Simulation summary

Crystal & Symmetry & Case & measured & Method & Remark & Result \\
\hline
ordered KTa$_{0.5}$Nb$_{0.5}$O$_{3}$ & P4/mmm & [001], [100] shear strain component = +3.6% & - & GGA-PBEsol & doubtful & hole eff. mass (directional harmonic avg.) 1.508 m_0 \\
ordered SbOCl$_{0.5}$Br$_{0.5}$ & - & 2D sheet, uniaxial strain of +4.8% in the sheet plane, transverse to the shortest primitive vector, no Poisson relaxation & - & LDA & - & hole eff. mass (directional harmonic avg.) 0.871 m_0 \\
KNa2AuO2 & I4mm & - & - & GGA-PBEsol & doubtful & hole eff. mass (directional harmonic avg.) 2.040 m_0 \\
ordered In$_{0.75}$Ga$_{0.25}$Te$_{0.5}$Se$_{0.5}$ & P3m1 & - & - & r²SCAN+D3(BJ) & - & hole eff. mass (directional harmonic avg.) 0.194 m_0 \\
CSiO$_{4}$ & Imm2 & at 7.5 gigapascals & - & LDA & - & hole eff. mass (directional harmonic avg.) 1.502 m_0 \\
wurtzite boron phosphide & - & - & BP (F-43m): shear modulus = 157 GPa (polycrystal, derived from nanoindentation modulus and X-ray bulk modulus), Young's modulus = 362 GPa (polycrystal, nanoindentation) & r²SCAN & - & hole eff. mass (directional harmonic avg.) 0.340 m_0; modulus of rigidity (Hill average) 173.9 GPa; E$_{VRH}$ 389.2 GPa; stiffness matrix element C11 426.9 GPa; stiffness matrix element C12 57.80 GPa \\
ordered LiTa$_{0.5}$Nb$_{0.5}$O$_{3}$ & C2 & +1% [001] uniaxial strain & - & rSCAN & doubtful & hole eff. mass (directional harmonic avg.) 1.508 m_0 \\
Cs$_{3}$ZnBr$_{5}$ & I4/mcm & - & - & GGA-PBEsol & doubtful & hole eff. mass (directional harmonic avg.) 1.867 m_0 \\
TiSiC$_{2}$ & P3m1 & - & - & revPBE & - & hole eff. mass (directional harmonic avg.) 0.688 m_0 \\
ordered InGa$_{0.5}$Al$_{0.5}$O$_{3}$ & Cm & - & - & PBE+D3(BJ) & doubtful & hole eff. mass (directional harmonic avg.) 3.731 m_0 \\
ordered ScIn$_{0.5}$Ga$_{0.5}$Se$_{3}$ & R3 & (0001)-plane biaxial strain: -1% & - & GGA-PBE & doubtful: the gap is so narrow that the bands may be inverted & hole eff. mass (directional harmonic avg.) 0.480 m_0 \\
CsLaSn$_{2}$O$_{6}$ & I$\bar{4}$2m & - & - & GGA-PBEsol & doubtful & hole eff. mass (directional harmonic avg.) 1.958 m_0 \\
ordered Na$_{3}$OCl$_{0.5}$I$_{0.5}$ & P4/mmm & - & - & GGA-PBE & - & hole eff. mass (directional harmonic avg.) 1.519 m_0 \\
CdGe$_{2}$I$_{6}$ & P$\bar{3}$m1 & (0001)-plane biaxial strain: +2% & - & GLLB-SC & doubtful & hole eff. mass (directional harmonic avg.) 1.370 m_0 \\
cesium germanium bromide (CsGeBr$_{3}$) & Pm$\bar{3}$m & in the CsSnBr$_{3}$ lattice & - & r²SCAN & - & hole eff. mass (directional harmonic avg.) 0.146 m_0 \\
InGaS2 & - & sheet, on the lattice of InGaSe2 & - & WC & doubtful & hole eff. mass (directional harmonic avg.) 2.578 m_0 \\
BaSrHf2O6 & P4/mmm & +2% uniaxial strain along [110] & - & GGA-PBE & doubtful & hole eff. mass (directional harmonic avg.) 1.316 m_0 \\
Ga2AlAs3 & P63mc & - & - & GGA-PBEsol & - & hole eff. mass (directional harmonic avg.) 0.132 m_0 \\
ZrNBr & Pmmn & -0.8% biaxial strain in the (001) plane & - & r²SCAN+D3(BJ) & - & hole eff. mass (directional harmonic avg.) 0.784 m_0; elastic strain energy 1.871 meV per atom; average in-plane normal stress (+ tensile, − compressive) -1.662 GPa \\
GaB$_{4}$P$_{5}$ & Cm & ε$_{biax}$ = +2.4% in the (001) plane, all other strains zero & - & GFN1-xTB (tight binding) & - & hole eff. mass (directional harmonic avg.) 0.185 m_0; elastic strain energy 14.84 meV per atom; average in-plane normal stress (+ tensile, − compressive) 6.753 GPa \\
phosgenite-type Pb$_{2}$CO$_{3}$Br$_{2}$ & - & - & - & GGA-PBEsol & - & hole eff. mass (directional harmonic avg.) 0.843 m_0 \\
Sr$_{2}$TiSnO$_{6}$ & P4/mmm & - & - & GGA-PBE & doubtful & hole eff. mass (directional harmonic avg.) 1.153 m_0 \\
ordered HfSn$_{0.25}$Ge$_{0.25}$Si$_{0.5}$O$_{4}$ & P$\bar{4}$m2 & (001)-plane biaxial strain: +1.5% & - & GGA-PBE & doubtful & hole eff. mass (directional harmonic avg.) 2.961 m_0 \\
sodium lanthanum titanate (NaLaTi$_{2}$O$_{6}$) & I$\bar{4}$2m & - & - & r²SCAN & doubtful & hole eff. mass (directional harmonic avg.) 1.942 m_0 \\
ScGe2NbO8 & I-4 & +2% uniaxial strain along [001] & - & GGA-PBEsol & doubtful & hole eff. mass (directional harmonic avg.) 1.481 m_0 \\
boron nitride (BN) & P6$_{3}$/mmc & (0001)-plane biaxial strain: -1% & - & GLLB-SC & doubtful & hole eff. mass (directional harmonic avg.) 1.418 m_0 \\
ordered Hf$_{0.5}$Zr$_{0.25}$Ti$_{0.25}$S$_{2}$ & P2/m & (001)-plane biaxial strain: -2% & - & GGA-PBE & doubtful: the gap is so narrow that the bands may be inverted & hole eff. mass (directional harmonic avg.) 0.342 m_0 \\
NaLaZr$_{2}$O$_{6}$ & I$\bar{4}$2m & (001)-plane biaxial strain: -1.5% & - & GGA-PBE & - & hole eff. mass (directional harmonic avg.) 1.221 m_0; elastic strain energy 5.607 meV per atom; average in-plane normal stress (+ tensile, − compressive) -4.245 GPa \\
rubidium cadmium fluoride (RbCdF$_{3}$) & Pm$\bar{3}$m & - & - & RPBE & doubtful & hole eff. mass (directional harmonic avg.) 1.043 m_0 \\
Cs2NaAlCl6 & Fm-3m, #225 & biaxially strained by -1% in the (001) plane & - & GGA-PBEsol & doubtful & hole eff. mass (directional harmonic avg.) 1.563 m_0 \\
AgNCO & R3m & - & - & GLLB-SC & - & hole eff. mass (directional harmonic avg.) 1.156 m_0 \\
TiGeO4 & F-43m & - & - & GGA-PBE & doubtful & hole eff. mass (directional harmonic avg.) 2.290 m_0 \\